Computed values

Q: What does r2SCAN+U give for triclinic ZnV2O4 (zinc vanadium oxide) (P1, triclinic)?
A: The band gap pressure coefficient is -11.0 meV/GPa, the calculated band gap volume deformation potential is 2.07 eV, the calculated logarithmic volume derivative of the minimum direct bandgap is 1.85 eV, the logarithmic derivative of the magnetic moment with respect to volume is 0.25 and the hydrostatic bulk modulus is 189 GPa.

Q: What does DFT (r2SCAN) give for tetragonal Th3Al2 intermetallic (P4/mbm, tetragonal) (remark: metallic, and in good metals electrons carry most of the heat)?
A: The bulk/shear modulus ratio is 1.85, the speed of sound (longitudinal) is 3.55 km s⁻¹, the vt is 1.99 km s⁻¹, the average sound speed v_avg is 2.21 km s⁻¹, the θ_Debye is 218 K and the minimum lattice contribution to the thermal conductivity is 0.46 W/m-K.

Task: estimate the DFT (r2SCAN) result for Rb2Li3GaS4 (Ibam).
Answer: formation energy from the elements -1.4 eV/atom

Task: estimate the DFT (r2SCAN) result for rhombohedral Sc2Pd4ZnSn intermetallic (R-3m, rhombohedral).
Answer: Sc 3d projected DOS at the Fermi level (states/eV per Sc atom) 0.51, Pd 4d projected DOS at the Fermi level (states/eV per Pd atom) 0.15, Zn 3d projected DOS at the Fermi level (states/eV per Zn atom) 0.005, Sn 5s projected DOS at the Fermi level (states/eV per Sn atom) 0.029 and Sn 5p projected DOS at the Fermi level (states/eV per Sn atom) 0.32

Q: What does r2SCAN+rVV10 give for orthorhombic Tl2SnTeS5 (Cmc21, orthorhombic)?
A: The number of electrons in occupied 5s states per Te atom is 1.9, the centroid of the occupied Te 5s PDOS (E_VBM = 0) is -11.98 eV, the number of electrons in occupied 5p states per Te atom is 3.1, the number of electrons in occupied 3p states per S atom is 4.6 and the centroid of the occupied S 3p PDOS (E_VBM = 0) is -2.96 eV.

Q: What does DFT (r2SCAN) give for tetragonal In5SnBi intermetallic (P4/mmm, tetragonal)?
A: The colour parameter L* is 93, the a* is -1, the b* value is 2 and the metric chroma C*ab is 2.

Q: What does DFT (r2SCAN) give for monoclinic YAsO4 (P21/c, monoclinic)?
A: The formation energy from the elements is -2.6 eV/atom.

Q: What does DFT (r2SCAN) give for monoclinic NiRuSe4 (nickel ruthenium selenide) (P21/c, monoclinic)?
A: The stiffness matrix element C46 is 2.9 GPa.

Q: What does r2SCAN+rVV10 give for orthorhombic Sr3InP3 (strontium indium phosphide) (Pnma, orthorhombic)?
A: The splitting of the top two valence bands is 0.01 eV.

Q: What does r2SCAN+SOC give for tetragonal CoRh5 intermetallic (P4/mmm, tetragonal)?
A: The magnetocrystalline anisotropy energy per unit volume is 0.64 MJ/m³ and the magnetocrystalline anisotropy (MCA) is 0.32 meV per magnetic atom.

Task: estimate the r2SCAN+rVV10 result for monoclinic C10H11ClO4S (P21, monoclinic).
Answer: splitting of the top two valence bands 0.00 eV

Task: estimate the DFT (r2SCAN) result for tetragonal LaRhAsO (P4/nmm, tetragonal).
Answer: average Bader volume of La 19.5 Å^3, average Bader volume of Rh 18.4 Å^3, average Bader volume of As 21.7 Å^3 and average Bader volume of O 13.4 Å^3

Task: estimate the DFT (r2SCAN) result for monoclinic LaMg9Ag3 intermetallic (C2/m, monoclinic).
Answer: interband contribution to ε2 at 0.5 eV 130, interband contribution to ε2 at 0.75 eV 68, interband contribution to ε2 at 1 eV 44, interband contribution to ε2 at 1.25 eV 30, interband contribution to ε2 at 1.5 eV 25 and interband contribution to ε2 at 2 eV 17

Q: What does DFT (r2SCAN) give for tetragonal La2Pd3ZnSb4 (lanthanum palladium zinc antimonide) (P-4m2, tetragonal)?
A: The La 5d projected DOS at the Fermi level (states/eV per La atom) is 0.28, the La 4f projected DOS at the Fermi level (states/eV per La atom) is 0.092, the Pd 4d projected DOS at the Fermi level (states/eV per Pd atom) is 0.18, the Zn 3d projected DOS at the Fermi level (states/eV per Zn atom) is 0.008, the Sb 5s projected DOS at the Fermi level (states/eV per Sb atom) is 0.037 and the Sb 5p projected DOS at the Fermi level (states/eV per Sb atom) is 0.26.

Q: What does DFT (r2SCAN) give for CsSr4(BO3)3 (Ama2)?
A: The r2SCAN band gap without spin-orbit coupling is 5.34 eV.

Task: estimate the DFT (r2SCAN) result for orthorhombic ordered Nb3In0.25Al0.75 (Pmmm, orthorhombic).
Answer: mean interband ε″ (800–2500 nm) 48

Q: What does r2SCAN+SOC give for tetragonal VIr3In2 intermetallic (P4/mmm, tetragonal)?
A: The magnetocrystalline anisotropy energy per unit volume is 2.04 MJ/m³ and the magnetocrystalline anisotropy (MCA) is 1.2 meV per magnetic atom.

Task: estimate the r2SCAN+U result for monoclinic Li4MgCo3O8 (lithium magnesium cobalt oxide) (C2/m, monoclinic) (remark: One compound that might be among its lowest competing phases, Li14MgCo13O28 (from the Materials Project, space group P-1, with 56 atoms in its primitive cell), went uncalculated, so the energy above the hull may be too low).
Answer: E_above_hull 21 meV per atom

Task: estimate the DFT (r2SCAN) result for trigonal TiVAs2 (titanium vanadium arsenide) (P-3m1, trigonal).
Answer: shear modulus 65.9 GPa, Young's modulus E 164 GPa, Poisson's ratio 0.24, theoretical density 5.98 g/cc, hydrostatic bulk modulus 103 GPa and universal anisotropic index 1.7

Q: What does r2SCAN+rVV10 give for cubic K8TiP4 (potassium titanium phosphide) (Fd-3m, cubic)?
A: The number of electrons in occupied 3p states per K atom is 6.0, the centroid of the occupied K 3p PDOS (E_VBM = 0) is -14.67 eV, the number of electrons in occupied 3d states per Ti atom is 2.7, the centroid of the occupied Ti 3d PDOS (E_VBM = 0) is -1.20 eV, the number of electrons in occupied 3p states per P atom is 4.6 and the centroid of the occupied P 3p PDOS (E_VBM = 0) is -0.94 eV.

Q: What does r2SCAN+U+rVV10 give for FeTeCl7 (P1)?
A: The Nv at 300 K is 3.8e+20 per cm³, the VB1–VB2 splitting in the spin channel of the VBM is 0.02 eV and the E_VBM − E_VBM(opposite spin) is 0.02 eV.

Task: estimate the DFT (r2SCAN) result for orthorhombic V3MnIr4 intermetallic (Cmmm, orthorhombic).
Answer: shear modulus 125 GPa, Young's modulus E 323 GPa, Poisson's ratio 0.29, theoretical density 14.8 g/cc, hydrostatic bulk modulus 255 GPa and universal anisotropic index 0.81

Q: What does DFT (r2SCAN) give for hexagonal SrCa2Zn6 intermetallic (P6/mmm, hexagonal)?
A: The Sr 4d projected DOS at the Fermi level (states/eV per Sr atom) is 0.93, the Ca 3d projected DOS at the Fermi level (states/eV per Ca atom) is 0.69 and the Zn 3d projected DOS at the Fermi level (states/eV per Zn atom) is 0.006.

Task: estimate the DFT (r2SCAN) result for HfNbFe2 (P4/mmm).
Answer: density of states at the Fermi energy 0.68 per eV per atom